Computed values

| compound | symmetry | case | theory | result | measured |
|---|---|---|---|---|---|
| GaInAsSb | Pmm2, no. 25 | under 6 GPa pressure | GGA-PBE | a-axis lattice constant 4.207 angstrom; length of lattice vector b 4.248 angstrom; lattice parameter c 6.016 angstrom; density 5.887 g/cm^3; avg. NN distance r_NN 2.535 angstrom; shortest Ga–neighbor distance in the first coordination shell 2.479 angstrom | - |
| gamma-indium monoselenide | - | [0001] axis strained uniaxially by -3% | PBE+D3(BJ) | a-axis lattice constant 4.062 angstrom; lattice parameter c 24.17 angstrom; density 5.591 g/cm^3; avg. NN distance r_NN 2.661 angstrom; shortest Se–neighbor distance in the first coordination shell 2.661 angstrom; distance from selenium to the furthest atom in its first coordination sphere 2.662 angstrom | unstrained InSe (rhombohedral, R3m): density 5.53 g/cm³; unstrained InSe (γ-3R, R3m): a = 4, c = 24.946 Å (single crystal) |
| Sn3Ti2S10 | C2/m, no. 12 | - | PBE+D3(BJ) | a-axis lattice constant 21.56 angstrom; length of lattice vector b 3.558 angstrom; lattice parameter c 8.541 angstrom; density 4.074 g/cm^3; avg. NN distance r_NN 2.470 angstrom; conventional-cell β 106.0 ° | - |
| Ruddlesden–Popper V2Sr3O7 | - | - | GGA-PBEsol | a-axis lattice constant 3.795 angstrom; lattice parameter c 20.19 angstrom; density 5.444 g/cm^3; avg. NN distance r_NN 2.073 angstrom; shortest V–neighbor distance in the first coordination shell 1.898 angstrom; distance from vanadium to the furthest atom in its first coordination sphere 1.974 angstrom | a = 3.839, c = 20.262 Å (single crystal, single-crystal diffraction) |